{"formula": "Ba4Bi2Te", "sg": "I-42d", "case": "(213) surface", "xc": "r2SCAN+rVV10", "surface formation energy [J/m²]": 0.6}
{"formula": "Rb3Er2Cl9", "sg": "P-3m1", "xc": "r2SCAN+rVV10", "crystallographic density D_x [g/cm^3]": 3.65, "energy above the convex hull of competing phases [meV/atom]": 28}
{"formula": "Sr2MgBi2 (150)", "sg": "Cmc21, no. 36", "xc": "r2SCAN+rVV10", "surface formation energy [J/m²]": 0.7}
{"formula": "antipovite (Cu5O2(PO4)2)", "xc": "r2SCAN+U", "crystallographic density D_x [g/cm^3]": 4.63, "energy above the convex hull of competing phases [meV/atom]": 4}
{"formula": "LiGa3", "sg": "P42/mnm, no. 136", "xc": "r2SCAN, from the optical spectrum", "intraband plasma frequency [eV]": 6.55}
{"formula": "La2ScAlO6", "sg": "P21/c, no. 14", "case": "temperature: 300", "xc": "r2SCAN", "r2SCAN BTE lattice thermal conductivity along c at 300 K [W m⁻¹ K⁻¹]": 4.13}
{"formula": "LiBa4Ir3N6", "sg": "Im-3m", "case": "(100) surface", "xc": "r2SCAN", "surface formation energy [J/m²]": 0.8}
{"formula": "Pt2Ag2Be", "sg": "P63/mmc", "xc": "r2SCAN", "B_0 [GPa]": 162}
{"formula": "Ti3Ru2OsP3 (140)", "sg": "Amm2, no. 38", "xc": "r2SCAN+rVV10", "surface formation energy [J/m²]": 2.2}
{"formula": "La2O3", "sg": "R-3c", "measured": "La2O3 (Ia-3): volume 18.62 Å³/atom (diffraction)", "xc": "HSE06", "atomic volume [Å^3/atom]": 18}
{"formula": "BAsO3", "sg": "R3, no. 146", "xc": "r2SCAN+rVV10", "net magnetic moment μ [μB/atom]": 0.0}
{"formula": "Nb2CH", "sg": "R-3m, no. 166", "xc": "r2SCAN", "atomic volume [Å^3/atom]": 11}